Simulation summary

As measured, unstrained Y2SiO5 (C2/c) has an optical gap of 6.69 eV (8 K).
Task: estimate the HSE06 result for X2-yttrium orthosilicate [No. 15] (ε_biax = +2% in the (001) plane).
Answer: computed VBM–CBM gap 6.37 eV

Task: estimate the LDA result for Ca4AgGeN2 [No. 38] (remark: doubtful: it includes the strain energy of another functional's geometry).
Answer: enthalpy of formation -0.98 eV per atom

Q: What does HSE03 give for Ni4Cu5In3 [No. 156]?
A: The computed VBM–CBM gap is 0.00 eV.

Q: What does MN12-SX give for TaNbI6Br2 [No. 5] (ε_[010] = -0.75%, uniaxial)?
A: The computed minimum direct band gap is 1.007 eV.

Q: What does r2SCAN give for Rb2InGaAs2O [No. 8] (under 2 GPa)?
A: The conduction-band effective mass is 0.30 m0.

Q: What does WC give for VPd [P4/mmm]?
A: The N(E) within ~0.4 eV of E_F is 1.023 states/eV per atom.

Task: estimate the SOGGA11 result for keatite (silica) (remark: doubtful).
Answer: direction-averaged hole mass m_h (harmonic mean) 3.335 m0

As measured, TlAlO2 (R-3m) has a volume of 14.90 Å³/atom (diffraction).
Q: What does MACE-MPA-0 (machine-learned potential) give for TlAlO2 [No. 46]?
A: The V/N is 15.7 Å^3/atom.

As measured, CdSiO3 (P21/c) has a = 6.946, b = 7.256, c = 15.07 Å (on the paper's own axes). As measured, unstrained CdSiO3 (P21/c) has a density of 4.928 g/cm³.
Q: What does PBEsol give for CdSiO3 [P21/c] (-2% uniaxial strain along [010])?
A: The unit cell dimension a is 7.023 Å, the b is 7.136 Å, the lattice parameter c is 15.18 Å, the density is 4.959 g/cm3, the avg. NN distance r_NN is 1.743 Å and the minimum distance from O to its nearest neighbors is 1.602 Å.

Task: estimate the HISS result for HfRhSn [No. 62].
Answer: computed VBM–CBM gap 0.00 eV

Q: What does PET-OMAD-S (machine-learned potential) give for InAl2P2As [No. 44]?
A: The θ_D from elastic constants is 354.9 K.

Q: What does LDA give for PdNi3 [C2/m] (spins ferromagnetic)?
A: The N(E) within ~0.2 eV of E_F is 1.723 states/eV per atom, the mean carrier speed at the Fermi energy is 2.304 10⁵ m/s, the spin polarization near the Fermi level is -77.67 % and the largest on-site spin moment is 0.665 Bohr magnetons.

Q: What does HSE12s give for ZnAl2B6 [P63/mmc] (remark: doubtful: it includes the strain energy of another functional's geometry)?
A: The relative energy vs. the P6/mmm ordering with 50% heteroatomic pairs is 5.762 meV/atom.

Q: What does OFR2 give for HgCu7 [No. 225]?
A: The computed VBM–CBM gap is 0.00 eV.

Q: What does r2SCAN give for Mg4Pt3In [No. 123]?
A: The V/N is 16.8 Å^3/atom.

Q: What does PET-MAD-S 1.6 (machine-learned potential) give for Rb2NaBi [No. 194]?
A: The V/N is 44.0 Å^3/atom.

Q: What does optPBE-vdW give for C2H5PO2 [No. 1] (under 4 GPa)?
A: The computed minimum direct band gap is 4.493 eV.

Q: What does HSE06 give for Sc2PSe [Pmmn]?
A: The enthalpy of formation is -1.83 eV per atom.

Q: What does BEEF-vdW give for CrPt4RhP [P4/mmm]?
A: The magnetic moment is 0.38 μ_B/atom.

Task: estimate the Stillinger-Weber (force field) result for CdHgZn2S4 [No. 6] (keeping the CdHgZn2Se4 lattice).
Answer: Voigt–Reuss–Hill shear modulus 32.18 GPa, Young's modulus (Voigt–Reuss–Hill average) 80.29 GPa, Voigt-Reuss-Hill Poisson ratio ν_VRH 0.247, longitudinal sound velocity v_l (polycrystalline) 4.512 km/s, aggregate shear-wave velocity V_S 2.614 km/s and θ_D from elastic constants 294.6 K

Task: estimate the MS2 result for B2 VRu (P4/mmm symmetry prior to optimization) (remark: doubtful: it includes the strain energy of another functional's geometry).
Answer: ΔE relative to the CsCl-type structure -0.010 meV/atom

Task: estimate the PBEsol result for Ba2TlSbO6 [No. 123] (P4/mmm chemical order, 67% hetero-pairs).
Answer: V/N 14.9 Å^3/atom

Task: estimate the HSE06+D3 result for Li2TiCl6 [P-31m].
Answer: density 2.313 g/cm3, avg. NN distance r_NN 2.380 Å, unit cell dimension a 6.183 Å, lattice parameter c 5.952 Å and average distance from the Cl site to its 3 nearest neighbors 2.464 Å

Task: estimate the PBEsol result for LiBGeO4 [No. 82] (+1% (110) biaxial strain, out-of-plane dimension fixed) (remark: without LO-TO splitting).
Answer: highest-frequency Γ mode without LO–TO splitting 912 1/cm